In experiments on SnS (Pnma), the thermal conductivity is 2.42 W/(m K) (single crystal, 300 K, light flash and DSC). At the r2SCAN+rVV10 level, tin monosulfide (space group Pnma, #62) shows a lattice thermal conductivity along a at 300 K by the Boltzmann equation in r2SCAN of 1.43 W/(m K), a lattice thermal conductivity along b at 300 K by the Boltzmann equation in r2SCAN of 4.19 W/(m K), a lattice thermal conductivity along c at 300 K by the Boltzmann equation in r2SCAN of 1.78 W/(m K), a free path beyond which half of the heat is carried at 300 K by the Boltzmann equation in r2SCAN of 12.5 nm, a mean lattice thermal conductivity with one isotope of each element at 300 K by the Boltzmann equation in r2SCAN of 2.52 W/(m K) and a share of the heat-carrying phonons' scattering that is by four-phonon collisions at 300 K by the Boltzmann equation in r2SCAN of 10.0 %.

According to r²SCAN, MgCu₂SiSe₃S (space group Cm, #8) has a lattice thermal conductivity along a at 300 K by the Boltzmann equation in r2SCAN of 4.94 W/(m K), a lattice thermal conductivity along b at 300 K by the Boltzmann equation in r2SCAN of 4.49 W/(m K), a lattice thermal conductivity along c at 300 K by the Boltzmann equation in r2SCAN of 4.65 W/(m K), a free path beyond which half of the heat is carried at 300 K by the Boltzmann equation in r2SCAN of 148.6 nm, a mean lattice thermal conductivity with one isotope of each element at 300 K by the Boltzmann equation in r2SCAN of 4.65 W/(m K) and a share of the heat-carrying phonons' scattering that is by four-phonon collisions at 300 K by the Boltzmann equation in r2SCAN of 13.0 %.